rock-salt tin monotelluride was studied in LDA, where its average volume per atom equals 30.1 A^3/atom. Experimentally, SnTe (Fm-3m) has a volume of 31.55 Å³/atom (diffraction).
ordered LiTa$_{0.5}$Nb$_{0.5}$O$_3$ (R3, no. 146) was studied in PBEsol, where its theoretical bandgap equals 3.51 eV.
CoPb2TeO6 (Fm-3m) (+1% biaxial strain in the (001) plane) was studied in PBE (remark: not the ground state), where its average volume per atom equals 13.2 A^3/atom. As measured, unstrained CoPb2TeO6 (Fm-3m) has a volume of 12.82 Å³/atom (diffraction).
Within PBE, ZrO2 (P42/nmc) (at 6 GPa) (remark: without LO-TO splitting) is found to have an ω$_{max}$(Γ) of 646 cm⁻¹. When ZrO2 (tetragonal, P42/nmc) at ambient pressure is measured, the highest zone-centre phonon is 648 cm⁻¹ (powder, Raman spectroscopy).
HgSnN$_2$ (R3m, no. 160) was studied in PBEsol, where its formation enthalpy equals 0.58 eV per atom.
Within SevenNet-l3i5 (machine-learned potential), Au$_2$SrSnO$_4$ (P$\bar{3}$m1, no. 164) ((10$\bar{1}$0) plane strained biaxially by +1.2%) is found to have an energy relative to the unstrained structure of 2.041 meV per atom and a mean in-plane stress (negative in compression) of 1.522 GPa.
Within GFN1-xTB (tight binding), Ge$_3$Si$_2$C$_3$ (Pm, no. 6) ((100) plane strained biaxially by +2.4%) is found to have an average volume per atom of 15.2 A^3/atom.
WNbS$_4$ (P$\bar{6}$m2, no. 187) (pressurized to 1.5 GPa) was studied in rev-vdW-DF2, where its average volume per atom equals 18.1 A^3/atom.
An isolated sheet of antimony(III) sulfide (Sb$_2$S$_3$) was studied in PBE+D3, where its in-plane ⟨Y$_{2D}$⟩ equals 71.88 N/m.
Within PW91, YScAlN$_3$ (C2/m, no. 12) (remark: doubtful: it includes the strain energy of another functional's geometry) is found to have a formation enthalpy of -1.72 eV per atom.
YBiAl2O6 (R32) (on the lattice of LaBiAl2O6) was studied in PBE, where its average nearest-neighbor distance equals 2.021 Å and its avg. NN distance at the Y site (12 neighbors) equals 2.710 Å.
Within PBEsol+D3(BJ), SrC2N2Te2 (C2/c) (remark: doubtful: it includes the strain energy of another functional's geometry) is found to have a formation enthalpy of -0.08 eV per atom.
Within PET-MAD-S 1.6 (machine-learned potential), Ga$_2$AlSbAs$_2$ (Cm, no. 8) ((001) plane strained biaxially by +2%) is found to have an energy relative to the unstrained structure of 6.423 meV per atom and a mean in-plane stress (negative in compression) of 2.083 GPa.
Within rev-vdW-DF2, Ta$_4$WN$_4$Cl$_4$ (P3m1, no. 156) (pressurized to 2 GPa) is found to have a relative volume change of -4.527 %.
Within LDA, boron nitride (BN) (P6$_3$/mmc, no. 194) ((0001) plane strained biaxially by -0.5%) is found to have an energy relative to the unstrained structure of 1.893 meV per atom and a mean in-plane stress (negative in compression) of -5.897 GPa.
Within LDA, β-ferrous selenide (P4/nmm, no. 129) (remark: not the ground state; doubtful; without LO-TO splitting) is found to have an ω$_{max}$(Γ) of 358 cm⁻¹.